r2SCAN meta-GGA predicts that a sheet of gamma-InSe (R3m) (1 layer) has an electron affinity χ of 4.21 eV. As measured, InSe (layered, R3m) has an electron affinity of 4.45 eV (few layers).

HSE06@PBE predicts that a (0001) film of Si3N4 (about 7 Å thick, with P for the outermost N) has an electron affinity χ of 3.93 eV.

r2SCAN meta-GGA gives the (010) face of Hg₂Te₃Zn (No. 44) (13.8-Å-thick slab) an electron affinity χ of 4.26 eV.

revPBE predicts that the (112̄0) face of CdMnTe₂ (No. 164) (4.1-Å-thick slab) has an electron affinity χ of 4.38 eV.

r2SCAN meta-GGA predicts that the (001) surface of SnS2 (Fd-3m) (5.3 Å film) has an electron affinity χ of 4.54 eV. Experimentally, SnS2 (2H polytype, hexagonal layered, P-3m1) has an electron affinity of 4.16 eV (single crystal, (001) face, 300 K, IPES and XPS secondary electron cut-off).

DFT (PBEsol) predicts that the (112̄0) face of Al₄As₃GaSb₂ (No. 160) (4.2-Å-thick slab) has an electron affinity χ of 3.79 eV.

DFT (PBEsol) gives the (010) surface of CdZn2O3 (Imm2) (20.0 Å film) an electron affinity χ of 5.66 eV.

PBE+D3(BJ) gives the (100) face of AsBaFZn (No. 129) (4.2-Å-thick slab) an electron affinity χ of 2.88 eV.

HSE06@PBE predicts that the (010) face of AlAs₅Ga₂In₂ (No. 8) (6.1-Å-thick slab) has an electron affinity χ of 4.55 eV.

revTPSS gives the (010) face of AsIn₃P₂ (No. 44) (18.9-Å-thick slab) an electron affinity χ of 4.24 eV.

PBE+D3(BJ) gives a sheet of Sn2GeS2Se4 (remark: doubtful) an electron affinity χ of 5.29 eV.

BLYP predicts that the (010) surface of beta-TaNO (P21/c) (10.1 Å film) has an electron affinity χ of 2.10 eV.

DFT (PBE) predicts that the (010) face of Ge₂N₂O (No. 36) (8.8-Å-thick slab) has an electron affinity χ of 4.93 eV.

HSE06@PBE gives the (101̄0) face of AlGa₅N₆ (No. 157) (4.8-Å-thick slab) an electron affinity χ of 3.91 eV.

DFT (PBEsol) predicts that the (11-20) surface of Cs2PtCl3I3 (R3m) (16.1 Å film) has an electron affinity χ of 4.67 eV.

rev-vdW-DF2 gives a sheet of Ge2SSe (P21/m) (2 layers) an electron affinity χ of 3.67 eV.

HSE06 hybrid DFT predicts that the (112̄0) face of wurtzite InSb (4.7-Å-thick slab) has an electron affinity χ of 3.41 eV. In the lab, InSb (F-43m) shows an electron affinity of 4.59 eV (300 K).

HSE06 hybrid DFT gives the (11-20) surface of Sn2SSe (R-3m) (4.2 Å film) an electron affinity χ of 3.41 eV.

PBE0@PBE predicts that the (112̄0) face of Pb₂SSe (No. 166) (8.6-Å-thick slab) has an electron affinity χ of 2.98 eV.

PW91 gives the (110) face of thortveitite-type Lu₂O₇Si₂ (15.9-Å-thick slab) an electron affinity χ of 2.35 eV.

r2SCAN meta-GGA gives the (001) face of BiO₄P (No. 63) (3.6-Å-thick slab) an electron affinity χ of 3.83 eV.

DFT (PBE) predicts that the (100) face of AlGeNa (No. 129) (4.2-Å-thick slab) has an electron affinity χ of 3.00 eV.

DFT (PBE) predicts that the (100) face of perovskite LaLuO₃ (9.0-Å-thick slab) has an electron affinity χ of 2.21 eV.

rev-vdW-DF2 predicts that a 2D form of MoTe₄W (No. 51) (thickness of 2 layers) has an electron affinity χ of 3.89 eV.